DFT results

| Compound | Symmetry | Case | Method | Remark | Volume [Å³ per atom] | experimental value |
|---|---|---|---|---|---|---|
| VTi3Si4 | Pmmm | -0.5% biaxial strain in the (001) plane | DFT (PBEsol) | - | 13.7 | - |
| rhombohedral TlLuSSe | R3m | - | MACE-MPA-0 (machine-learned potential) | - | 27.0 | - |
| orthorhombic tridymite (SiO₂) | C222₁ | +1.2% isotropic strain within the (001) plane | non-SCC DFTB (tight binding) | - | 14.2 | unstrained SiO2 (C2221): volume 15.08 Å³/atom (diffraction) |
| monoclinic gold copper indium oxide (AuCuIn₂O₄) | C2/m | -2.4% uniaxial deformation along [100] | MACE-MPA-0+D3(BJ) (machine-learned potential) | - | 14.5 | - |
| tetragonal Co-Ru-Al compound CoRuAl₂ | P4/mmm | - | DFT (PBE) | - | 12.7 | - |
| Ti3Sb | Pm-3n | -1.6% uniaxial strain along [001] | DFT (PBE) | - | 17.6 | unstrained Ti3Sb (Pm-3n): volume 17.76 Å³/atom (diffraction) |
| tetragonal ordered Sc₀.₅Ga₀.₅N | I4₁/amd | - | DFT (PBEsol) | - | 10.4 | - |
| Na | Im-3m | - | r2SCAN meta-GGA | - | 37.8 | volume 37.71 Å³/atom (5 K, diffraction) |
| tetragonal GeO₂ | - | - | DFT (PBE) | - | 9.8 | volume 9.26 Å³/atom (diffraction) |
| tetragonal potassium bismuth hafnium oxide (KBiHf₂O₆) | P4/mmm | - | MACE-MPA-0 (machine-learned potential) | - | 14.1 | - |
| tetragonal LiNaI₆O₁₆ | P4̄ | +0.8% isotropic strain within the (100) plane | PET-OMat-S (machine-learned potential) | doubtful: the cells may differ in a second way, such as a distortion that only some of them made, so their differences needn't come from the stated change | 16.6 | - |
| wurtzite AlSb | - | - | PW91 | - | 30.0 | AlSb (F-43m): volume 28.86 Å³/atom (diffraction) |